Computed values

We ran rSCAN on BeZn3TeS3 (R3m) and found that its volume is 20.1 A^3/atom. We ran DFT (LDA) on BI₃ (P6₃/m) (at 4 GPa) and found that its volume is 28.3 A^3/atom. In the lab, BI3 (P63/m) at ambient pressure shows a volume of 38.48 Å³/atom (diffraction). When LiHfIrSi (F4̄3m) is calculated with MACE-MPA-0 (machine-learned potential), the volume is 14.6 A^3/atom. We ran SCAN on rutile WO2 (P42/mnm) (at 4.5 GPa) and found that its volume is 10.8 A^3/atom. Experiment gives WO2 (P21/c) at ambient pressure a volume of 11.09 Å³/atom (diffraction). We ran DFT-PBEsol on MgLaPtIn3 (Pmma) (-3% biaxial strain in the (001) plane) and found that its volume is 21.8 A^3/atom. When MgCd₃S₃Se (Pmmm) (+0.75% biaxial strain in the (100) plane) is calculated with DFT-PBEsol, the volume is 20.1 A^3/atom. We ran PET-OMAD-S (machine-learned potential) on HgBe₄S₂Te₃ (R3m) and found that its volume is 20.6 A^3/atom. When VWO₅ (C2/c) is calculated with DFT-PBEsol, the volume is 14.5 A^3/atom. We ran DFT (LDA) on InGaPAs (Pm) and found that its volume is 23.5 A^3/atom. We ran MACE-MPA-0 (machine-learned potential) on Cu₃AsSeS₃ (Amm2) and found that its volume is 19.4 A^3/atom. When Ni₅Ag₃ (Fmmm) is calculated with EAM (force field), the volume is 13.8 A^3/atom. We ran r2SCAN+D3(BJ) on C12H10CuN12 (P-1) and found that its volume is 10.4 A^3/atom. Measurements on it find a volume of 10.92 Å³/atom (293 K, diffraction). When Cd₂Hg₂STe₃ (P3m1) (+0.5% biaxial strain in the (0001) plane) is calculated with DFT-r2SCAN, the volume is 33.1 A^3/atom. We ran PBE+U on CuFeF4 (Pbcn) and found that its volume is 12.3 A^3/atom. When CoCuAs (P4/nmm) is calculated with PET-OMat-S (machine-learned potential), the volume is 13.3 A^3/atom. We ran PBEsol+D3(BJ) on HgCdS2 (R3m) and found that its volume is 24.4 A^3/atom. When CoNi₂Ga (P4/mmm) is calculated with DFT-PBEsol, the volume is 11.0 A^3/atom. When Ga₂AlN₂Sb (P6₃mc) is calculated with rev-vdW-DF2, the volume is 16.4 A^3/atom. When CaMg5GaSn (C2/c) is calculated with PET-MAD-S 1.6 (machine-learned potential), the volume is 24.3 A^3/atom. When full-Heusler ZrCo₂Ga (Fm3̄m) (+1% biaxial strain in the (001) plane) is calculated with PET-OMat-S (machine-learned potential), the volume is 14.1 A^3/atom. We ran SG4 on Hf₂Ni₂Au (P4/mbm) (-2% biaxial strain in the (100) plane) and found that its volume is 15.2 A^3/atom. When Hf2TiNiSi4 (Pmm2) is calculated with DFT-PBEsol, the volume is 15.1 A^3/atom. When Hf2Zn3Al3 (Pmmm) is calculated with DFT-r2SCAN, the volume is 16.2 A^3/atom. When Ba2TeSe (P4/mmm) is calculated with DFT (LDA), the volume is 32.4 A^3/atom. We ran GAM on Mg₂Pb₂S₃Se (Cmm2) and found that its volume is 30.7 A^3/atom. We ran DFT-r2SCAN on Fr4Mg2Se3S (Cm) and found that its volume is 38.2 A^3/atom. When RhCu₂Al₄ (Cmmm) (-1% biaxial strain in the (001) plane) is calculated with PET-OMat-S (machine-learned potential), the volume is 14.4 A^3/atom. We ran r2SCAN+D3(BJ) on NbReS₄ (R3m) and found that its volume is 18.1 A^3/atom. When Al4SiO4 (Cmc21) is calculated with DFT-PBEsol, the volume is 15.6 A^3/atom. We ran DFT-HSE06 on MgCN2 (R-3m) (-1.5% biaxial strain in the (11-20) plane) and found that its volume is 10.7 A^3/atom. We ran vdW-DF3-opt1 on LaInH₆ (R3̄m) and found that its volume is 10.5 A^3/atom. We ran DFT-PBEsol on Zr₈Fe₃Pt (C222) and found that its volume is 18.5 A^3/atom.